Computed values

## β-BBO
HSE06 results
high-frequency dielectric constant: 2.61
optical index n: 1.62
birefringence Δn: 0.116
normal-incidence reflectivity from ε<sub>∞</sub>: 0.056
clamped-ion polarisability: 8.07 Å³ per formula unit
experimental value: refractive index = 1.67 (single crystal), size of the birefringence = 0.1127 (β, at 1064 nm)

## Cu4SnP10 (space group R3m)
r2SCAN + spin-orbit coupling results
remark: The undoped crystal's own electrons and holes change the coefficient by 10 μV/K or more up to 10¹⁸ per cm³ at 600 K and up to 10¹⁹ at 900 K, and the second set's often at heavier doping and lower temperature too. Those values, of which some even have their sign reversed, hang on the gap, and on giving electrons and holes the same relaxation time. r2SCAN usually makes a gap too narrow. HSE06 gives these bands a gap of 1.04 eV
electrical conductivity per relaxation time σ/τ of the undoped material at 300 K: 9.7e-06 ×10¹⁸ per Ω m s
electrical conductivity per relaxation time σ/τ of the undoped material at 600 K: 0.015 ×10¹⁸ per Ω m s
electrical conductivity per relaxation time σ/τ of the undoped material at 900 K: 0.26 ×10¹⁸ per Ω m s

## Ca2FeMoO6 (space group C2/m, No. 12)
r2SCAN+U results
remark: has imaginary modes; without LO-TO splitting
highest optical phonon frequency at Γ: 757 cm^-1

## low-temperature monoclinic BaBiO3 (space group P21/c)
r2SCAN results
high-frequency edge of the phonon DOS: 570 cm^-1
phonon band centre: 224 cm^-1
Debye temperature Θ<sub>D</sub> based on the mean phonon frequency ⟨ω⟩: 430 K
width of the widest forbidden frequency range between phonon bands: 0 cm^-1
vibrational energy at 0 K: 41.7 meV per atom
specific heat at constant volume at 298 K: 0.279 J/(g K)

## Ta2O5 (space group Pmma)
r2SCAN results
remark: has imaginary modes
high-frequency dielectric constant: 5.35
optical index n: 2.31
birefringence Δn: 0.378
normal-incidence reflectivity from ε<sub>∞</sub>: 0.157
clamped-ion polarisability: 12.3 Å³ per formula unit
highest polar longitudinal optical phonon frequency: 963 cm^-1
experimental value: Ta2O5 (phase not stated): electronic permittivity = 4.84 (refractive index squared), refractive index = 2.24 (single crystal, at 514.5 nm)

## zirconium pentatelluride (ZrTe<sub>5</sub>) (space group Cmcm)
r2SCAN+rVV10 results
remark: without LO-TO splitting
highest optical phonon frequency at Γ: 234 cm^-1
experimental value: ZrTe5 (Cmcm): highest zone-centre phonon = 235 cm⁻¹ (film, Raman)

## La<sub>3</sub>Mo<sub>2</sub>O<sub>10</sub> (space group P1)
r2SCAN+U and HSE06 results
remark: signs depend on the cell's orientation
piezoelectric charge constant (d<sub>11</sub>): -0.3 pC/N
piezoelectric charge constant (d<sub>12</sub>): 0.0 pC/N
piezoelectric charge constant (d<sub>13</sub>): 1.6 pC/N
piezoelectric charge constant (d<sub>14</sub>): 4.8 pC/N
piezoelectric charge constant (d<sub>15</sub>): -4.1 pC/N
piezoelectric charge constant (d<sub>16</sub>): 8.0 pC/N

## ordered In<sub>0.25</sub>Ga<sub>1.75</sub>O<sub>3</sub> (space group P-1), conduction-band electrons
r2SCAN + spin-orbit coupling results
Seebeck coefficient at 600 K and a carrier concentration of 1e+18 cm⁻³: -409 μV/K
Seebeck coefficient at 600 K and a carrier concentration of 1e+19 cm⁻³: -218 μV/K
Seebeck coefficient at 600 K and a carrier concentration of 1e+20 cm⁻³: -73 μV/K

## Cu<sub>2</sub>SiSeS<sub>2</sub> (space group Imm2), for T = 600 K
r2SCAN results
a-axis lattice thermal conductivity of a single 100 nm grain: 1.9 W/mK
grain-interior phonon thermal conductivity parallel to b at 100 nm grain size: 1.2 W/mK
lattice thermal conductivity along the c axis within a single 100 nm grain: 1.1 W/mK

## cadmium chromium selenide spinel
r2SCAN results
average self-force constant of Cd: 93 N/m
average self-force constant of Cr: 164 N/m
average self-force constant of Se: 133 N/m

## Y<sub>2</sub>Pt<sub>2</sub>Sn (space group C2/c), Sn 3d5/2 XPS peak
HSE06 results
BE relative to E<sub>F</sub>: 482.14 eV

## KYbS<sub>2</sub> (space group R-3m), for T = 300 K
r2SCAN results
50% quantile of the κ<sub>L</sub>-weighted phonon frequency distribution for a 100 nm grain size: 70 cm^-1
90% quantile of the κ<sub>L</sub>-weighted phonon frequency distribution for a 100 nm grain size: 115 cm^-1